First-principles data

Compound; Symmetry; System; Theory; Remark; Result; lab value
monoclinic ordered Cs₀.₄Li₀.₆At; C2/m; +2.4% biaxial strain in the (100) plane; r2SCAN meta-GGA; without LO-TO splitting; highest phonon wavenumber at q = 0 (without LO–TO splitting) 276 cm^-1; -
tetragonal InCuNi₂; P4/mmm; -; MS-B86bl; -; average volume per atom 12.9 Å³ per atom; -
orthorhombic K₂GeAs₂; Ibam; -; r2SCAN meta-GGA; -; average volume per atom 30.9 Å³ per atom; volume 30.58 Å³/atom (diffraction)
La4Pd2Zn2BC; I4/mmm; -2.4% uniaxial strain along [100]; r2SCAN meta-GGA; without LO-TO splitting; highest phonon wavenumber at q = 0 (without LO–TO splitting) 795 cm^-1; -